Ru6Al4SiGe (C2/m), +1% uniaxial strain along [100] / r2SCAN meta-GGA / electronic density of states near the Fermi level (within about 0.4 eV): 0.544 states/eV per atom / strain energy: 1.290 meV atom⁻¹ / σ (uniaxial, tension positive): 3.182 GPa
monoclinic C₆H₈N₈S₈ (C2/m, no. 12), under 3 GPa pressure / HSE06+D3(BJ) / electronic density of states near the Fermi level (within about 0.4 eV): 0.106 states/eV per atom
tetragonal Hf₂MnCdC (P4/mmm, no. 123) / HSE12s (remark: doubtful: a missing or small moment may come from starting with too little spin, or none) / electronic density of states near the Fermi level (within about 0.4 eV): 0.329 states/eV per atom
SnPbSi6C4Ge4 (Amm2) / GFN1-xTB (tight binding) / electronic density of states near the Fermi level (within about 0.4 eV): 0.220 states/eV per atom
cubic Mn₈CoNi₃Al₄ (P-43m, no. 215), +1.6% [110] uniaxial strain, lateral dimensions fixed / DFT (PBEsol) (remark: doubtful) / electronic density of states near the Fermi level (within about 0.4 eV): 0.841 states/eV per atom / degree of spin polarisation around EF: -1.65 % / maximum local spin moment: 2.678 μ_B / strain energy: 2.485 meV atom⁻¹ / σ (uniaxial, tension positive): 4.600 GPa
trigonal Ba₃FeTa₂O₉ (P-3m1, no. 164), (0001) in-plane biaxial strain of -3% / r2SCAN meta-GGA (remark: doubtful: the run may have ended in a false, metastable or unconverged electronic or spin state) / electronic density of states near the Fermi level (within about 0.4 eV): 0.162 states/eV per atom / degree of spin polarisation around EF: -99.92 %
Hf4NiPd7Sn4 (P-43m) / DFT (PBEsol) / electronic density of states near the Fermi level (within about 0.4 eV): 0.422 states/eV per atom
trigonal TiTaMn₄ (P-3m1, no. 164) / r2SCAN meta-GGA / electronic density of states near the Fermi level (within about 0.4 eV): 0.844 states/eV per atom / degree of spin polarisation around EF: 30.74 % / maximum local spin moment: 1.692 μ_B
monoclinic Ti₆P₃Se₄S₂ (C2/m, no. 12) / rev-vdW-DF2 / electronic density of states near the Fermi level (within about 0.4 eV): 0.407 states/eV per atom
monoclinic Co₃Au₃Sn₂ (Pm, no. 6), uniaxial [010] strain of -2% / DFT (PBEsol) / electronic density of states near the Fermi level (within about 0.4 eV): 1.010 states/eV per atom / maximum local spin moment: 1.139 μ_B / strain energy: 1.507 meV atom⁻¹ / σ (uniaxial, tension positive): -1.413 GPa
trigonal W₂MoSiC₄ (P3m1, no. 156) / r2SCAN+rVV10 / electronic density of states near the Fermi level (within about 0.4 eV): 0.489 states/eV per atom
monoclinic V₃Rh₂ (C2/c, no. 15) / r2SCAN+rVV10 / electronic density of states near the Fermi level (within about 0.4 eV): 1.072 states/eV per atom
brownmillerite Sr₂Fe₂O₅ (Pbcm, no. 57), uniaxial [010] strain of +1.6% / r2SCAN+rVV10 / electronic density of states near the Fermi level (within about 0.4 eV): 0.185 states/eV per atom / degree of spin polarisation around EF: -71.67 % / maximum local spin moment: 3.884 μ_B; vs observed: unstrained Sr2Fe2O5 (Pnma): ordered moment = 4.5 μB (for Fe, 77 K)
monoclinic W₃ReO₁₂ (Cm, no. 8) / DFT (PBEsol) / electronic density of states near the Fermi level (within about 0.4 eV): 0.119 states/eV per atom
IrIn2 (Fddd), -1.5% uniaxial strain along [100] / DFT (PBEsol) / electronic density of states near the Fermi level (within about 0.4 eV): 0.523 states/eV per atom / strain energy: 2.027 meV atom⁻¹ / σ (uniaxial, tension positive): -2.127 GPa
orthorhombic Au₃AgIn₃Sb₂ (C222₁, no. 20) / r2SCAN+SOC / electronic density of states near the Fermi level (within about 0.4 eV): 0.328 states/eV per atom
tetragonal Mg₂GdAg (I4/mmm, no. 139), under 1.5 GPa pressure / DFT (PBEsol) / electronic density of states near the Fermi level (within about 0.4 eV): 1.062 states/eV per atom / maximum local spin moment: 7.169 μ_B
trigonal Co₆NiTa₂V₂ (P3m1, no. 156), (0001)-plane biaxial strain: -4.5%, cell clamped out of plane / HSE06 hybrid DFT / electronic density of states near the Fermi level (within about 0.4 eV): 0.359 states/eV per atom
orthorhombic CoNiPt₂ (Pmmm, no. 47), Pmmm atomic arrangement with 17% mixed pairs / WC / electronic density of states near the Fermi level (within about 0.4 eV): 1.309 states/eV per atom / degree of spin polarisation around EF: -40.58 % / maximum local spin moment: 1.885 μ_B
monoclinic Nb₄CoPt₃Si₄ (Pm, no. 6) / DFT (PBEsol) / electronic density of states near the Fermi level (within about 0.4 eV): 0.569 states/eV per atom
hexagonal Sc₂Co₃Fe (P6₃/mmc, no. 194) / r2SCAN meta-GGA / electronic density of states near the Fermi level (within about 0.4 eV): 0.792 states/eV per atom / degree of spin polarisation around EF: -45.13 % / maximum local spin moment: 2.751 μ_B
orthorhombic CrNi₃As₂ (Ibam, no. 72), keeping the CrPd₃As₂ lattice / r2SCAN+rVV10 / electronic density of states near the Fermi level (within about 0.4 eV): 0.790 states/eV per atom / degree of spin polarisation around EF: 2.81 % / maximum local spin moment: 3.526 μ_B
tetragonal Co₄Au₅ (I4/mmm, no. 139), NM calculation / LDA (VWN) / electronic density of states near the Fermi level (within about 0.4 eV): 2.099 states/eV per atom
triclinic FeCo₃Pd (P-1, no. 2) / MS-B86bl / electronic density of states near the Fermi level (within about 0.4 eV): 0.795 states/eV per atom / degree of spin polarisation around EF: -63.67 % / maximum local spin moment: 2.872 μ_B
hexagonal LaCeCu₂Ge₂ (P-6m2, no. 187), keeping the LaCeCu₂Si₂ lattice / HSE12s / electronic density of states near the Fermi level (within about 0.4 eV): 0.329 states/eV per atom / degree of spin polarisation around EF: 8.19 % / maximum local spin moment: 0.993 μ_B
trigonal Ba₃FeSb₂O₆ (P-3m1, no. 164) / r2SCAN meta-GGA / electronic density of states near the Fermi level (within about 0.4 eV): 0.313 states/eV per atom / degree of spin polarisation around EF: -36.30 % / maximum local spin moment: 3.762 μ_B
orthorhombic MgV₂O₄ (Cmcm, no. 63) / r2SCAN meta-GGA (remark: not the ground state) / electronic density of states near the Fermi level (within about 0.4 eV): 0.555 states/eV per atom / degree of spin polarisation around EF: 95.55 % / maximum local spin moment: 1.614 μ_B; vs observed: MgV2O4 (tetragonally distorted spinel, I-4m2): ordered moment = 0.47 μB (for V, neutron diffraction)
InBNSb (P3m1) / rev-vdW-DF2 / electronic density of states near the Fermi level (within about 0.4 eV): 0.172 states/eV per atom
orthorhombic CV₂ (Pbcn, no. 60), under 10 GPa pressure / r2SCAN+rVV10 / electronic density of states near the Fermi level (within about 0.4 eV): 0.554 states/eV per atom
trigonal PdNi₄Cu₄In₃ (P3m1, no. 156), under 3 GPa pressure / r2SCAN+rVV10 / electronic density of states near the Fermi level (within about 0.4 eV): 0.493 states/eV per atom
Co2Ir2CuRu2 (Pm), on the lattice of Co2Ni2CuRu2 / DFT (PBEsol) / electronic density of states near the Fermi level (within about 0.4 eV): 1.024 states/eV per atom / degree of spin polarisation around EF: -13.48 % / maximum local spin moment: 1.615 μ_B
trigonal ZrSn₃S₇Te (P3m1, no. 156), keeping the TiSn₃S₇Te lattice / rev-vdW-DF2 / electronic density of states near the Fermi level (within about 0.4 eV): 0.234 states/eV per atom